First-principles data

MACE-MPA-0 (machine-learned potential) gives Ge$_2$O$_8$SiSn (Cmmm) (uniaxial strain ∥ [010]: +0.8%) a cell volume per atom of 10.0 Å³/atom. r2SCAN gives Mo$_2$NbTaW$_4$ (P$\bar{4}$m2) a cell volume per atom of 16.3 Å³/atom. rVV10 gives Cl$_6$MgZn$_2$ (C2/m) a cell volume per atom of 21.9 Å³/atom. HSE06 gives AsSY$_3$ (P2$_1$/m) a cell volume per atom of 25.2 Å³/atom. SevenNet-0 (machine-learned potential) predicts that ordered GeS$_{0.25}$Te$_{0.75}$ (R3m) (-0.5% equibiaxial strain in (0001)) has a cell volume per atom of 28.0 Å³/atom. HISS gives Al3Ga (Pm-3m) a cell volume per atom of 16.3 Å³/atom. PBEsol predicts that orthorhombic NiSe$_2$ has a cell volume per atom of 17.2 Å³/atom. Experiment gives NiSe2 (Pa-3) a volume of 17.65 Å³/atom (diffraction). PET-OMat-S (machine-learned potential) predicts that Al$_2$N$_4$SnZn (P1) has a cell volume per atom of 12.2 Å³/atom.